Computed values

Cu3Au-type TaIr3, at a pressure of 6 GPa / DFT (LDA) / lowest zone-centre optic mode frequency (negative when imaginary) 137.8 1/cm
Ti3Zn2Ga in No. 65 / DFT-PBEsol (remark: without LO-TO splitting) / maximum zone-center phonon frequency (no LO-TO splitting) 276 1/cm
β-GaSe in P63/mmc, at 1 GPa / r²SCAN+D3(BJ) (remark: doubtful: the differences between the cells may be largely numerical noise or rounding; without LO-TO splitting) / maximum zone-center phonon frequency (no LO-TO splitting) 315 1/cm [expt.: GaSe (hexagonal layered (beta), P63/mmc) at ambient pressure: highest zone-centre phonon 306.4 cm⁻¹ (single crystal, Raman scattering)]
GeSe in Cmc21, on the lattice of SiSe / r²SCAN+rVV10 / average nearest-neighbour interatomic distance 2.362 Å / average of the 4 shortest interatomic distances from the Ge site 2.402 Å
NiGe3Se2Te2 in No. 8, in the unit cell of SnGe3Se2Te2 / DFT (LDA) / mean density of states in a window of roughly ±0.2 eV centred on EF 0.653 states/eV per atom
ZrRuNiGa in No. 216 / DFT-HSE06 (remark: without LO-TO splitting) / maximum zone-center phonon frequency (no LO-TO splitting) 220 1/cm
Be4IrIn in No. 216 / B3PW91 / calculated minimum direct band gap 1.643 eV
MgCu2In2S5 in No. 8, biaxially strained by +1.5% in the (010) plane / r²SCAN+D4 / calculated minimum direct band gap 0.354 eV
Ti4NiGaC2 in No. 187 / MACE-MPA-0 (machine-learned potential) / formation enthalpy -0.67 eV atom⁻¹
TaMo in No. 74 / DFT-r2SCAN / lowest zone-centre optic mode frequency (negative when imaginary) 146.0 1/cm / electron-phonon coupling constant λ 0.286 / mean free path le of conduction electrons at 300 K 14.15 nm
B2 CoHf / r²SCAN+rVV10 / total magnetic moment per atom 0.48 μB per atom
AuSnSb2 in No. 65, at a pressure of 0.5 GPa / rev-vdW-DF2 / calculated VBM–CBM gap 0.00 eV
BeCd2S2Se in No. 119 / DFT-PBEsol (remark: doubtful) / mean clamped-ion dielectric constant 6.683 / long-wavelength index of refraction (isotropic average) 2.585
Zr4TiHfN6 in No. 156 / SevenNet-0 (machine-learned potential) / lowest zone-centre optic mode frequency (negative when imaginary) 70.56 1/cm
In2SbSe in No. 123, in the unit cell of In2SbTe / HISS / calculated VBM–CBM gap 0.00 eV
Mn4ZnGa3Ge4 in No. 38 / DFT-r2SCAN / density ρ 6.833 g/cc / average nearest-neighbour interatomic distance 2.525 Å / lattice parameter a 5.692 Å / cell length b 5.687 Å / lattice constant c 11.79 Å / average distance from Ga to its 9 nearest neighbors 2.721 Å
CaSn2 in No. 227 / DFT-r2SCAN / direction-averaged Drude plasma frequency 4.274 eV / directionally averaged resistivity–mean free path product 27.30 10⁻¹⁶ Ω m²
Ga7PBi6 in No. 119 / MACE-MPA-0 (machine-learned potential) / modulus of rigidity (Hill average) 16.77 GPa / Hill-averaged Young's modulus 44.77 GPa / elastic stiffness constant C11 68.56 GPa / elastic stiffness constant C12 26.93 GPa / elastic stiffness constant C13 38.92 GPa / elastic stiffness constant C33 59.73 GPa
OsRuSb4 in No. 10 / DFT-HSE06 / calculated VBM–CBM gap 0.58 eV
SnO2 in Pbca / optPBE-vdW / calculated VBM–CBM gap 0.60 eV [expt.: SnO2 (tetragonal, P42/mnm): band gap 3.6 eV]
YCuSeTe in No. 166, in the unit cell of LaCuSeTe / DFT-PBEsol / average nearest-neighbour interatomic distance 2.666 Å / average of the 10 shortest interatomic distances from the Y site 3.108 Å
RbK2TlI4 in No. 10 / SevenNet-l3i5 (machine-learned potential) / lowest zone-centre optic mode frequency (negative when imaginary) 12.93 1/cm
Ta2W2CN3 in No. 25 / HSE12s / calculated VBM–CBM gap 0.00 eV
NaAlS2 in C2/c, on the lattice of InAlS2 / DD-RSH-CAM / calculated VBM–CBM gap 4.91 eV